(11$\bar{2}$0)-oriented ordered Ga$_{0.5}$Al$_{0.5}$P surface [P3m1, #156], 7.8 Å thick film by SCAN (remark: doubtful: it includes the strain energy of another functional's geometry) -> specific surface energy 0.88 J/m²
Ni3Sn2Sb2 [C2/m] by vdW-DF-cx (remark: doubtful: it includes the strain energy of another functional's geometry) -> E$_{form}$ -0.13 eV/atom
(11$\bar{2}$0)-oriented Ga2 Y1 surface [P6/mmm, #191], 12.7 Å thick film by r2SCAN (remark: doubtful: it includes the strain energy of another functional's geometry) -> specific surface energy 1.42 J/m²
(11$\bar{2}$0)-oriented In2 N1 P1 surface [P3m1, #156], 5.8 Å thick film by HSE06 -> valence band maximum below the vacuum level 5.69 eV
(10$\bar{1}$0)-oriented 4H-SiC surface, film thickness: 5.4 Å, termination: H by PBEsol -> valence band maximum below the vacuum level 4.99 eV
(1 0 0)-oriented In1 O3 Sc1 surface [C2/m, #12], 11.6 Å thick film by PBE -> valence band maximum below the vacuum level 6.13 eV
ordered Sn$_{0.5}$Ge$_{0.5}$N [Ima2, #46] by PBE0@PBE -> calculated E$_{gap}$ 1.94 eV
ordered W$_{0.5}$Mo$_{0.5}$Te$_2$, tantalum atom occupying a molybdenum lattice site in a sheet, x_Ta = 16.7% by PBE (remark: doubtful: the average over energy may be far from the value at the Fermi level itself, and can even change the other way) -> near-Fermi-level density of states (DOS, window half-width ≈ 0.4 eV) 0.273 states/eV per atom
PbSnBr4, sheet by PBE (remark: doubtful: a reported test of magnetic order or of stability may not show what is said of it) -> unit-cell edge length a 4.432 Å, b 7.676 Å
(11$\bar{2}$0)-oriented As1 In3 P1 Sb1 surface [P3m1, #156], 8.7 Å thick film by PBEsol -> mean nearest-neighbour (NN) spacing 2.608 Å, film thickness measured between the outermost atomic centers 7.691 Å, separation of the closest pair of atoms 2.521 Å
(1 1 0)-oriented zircon LuVO$_4$ surface, 7.5 Å thick film by HSE06 -> calculated smallest direct gap 4.181 eV [experimental value: bulk LuVO4 (I41/amd): band gap = 3.79 eV (normal-incidence reflectance maximum)]
(10$\bar{1}$0)-oriented wurtzite ZnO surface, 11.2 Å thick film by PBEsol -> EA 5.00 eV [experimental value: electron affinity = 4.6 eV (single crystal, (10-10) face, sputtered and annealed, extrapolated to time zero after annealing, ARUPS)]
beta-Si$_3$N$_4$, boron atom occupying a silicon lattice site, 1 in every 12 substituted by PBEsol (remark: doubtful) -> M$_{tot}$ per cell 0.373 μB, maximum local spin moment 0.124 μB
(11$\bar{2}$0)-oriented Al2 Ga1 In2 P5 surface [R3m, #160], 4.0 Å thick film by r2SCAN -> valence band maximum below the vacuum level 5.96 eV
CsCl-type MgAu, palladium atom occupying a gold lattice site, 1 in every 16 substituted by MS2 -> near-Fermi-level density of states (DOS, window half-width ≈ 0.4 eV) 0.269 states/eV per atom
C7 Ge1 [P$\bar{4}$3m, #215], neutral germanium-on-carbon antisite defect (next to 3 C and 1 Ge), 64 atoms/cell by PBE -> calculated widest DOS gap near the Fermi level E$_F$ 1.613 eV, calculated HOMO-LUMO gap 1.613 eV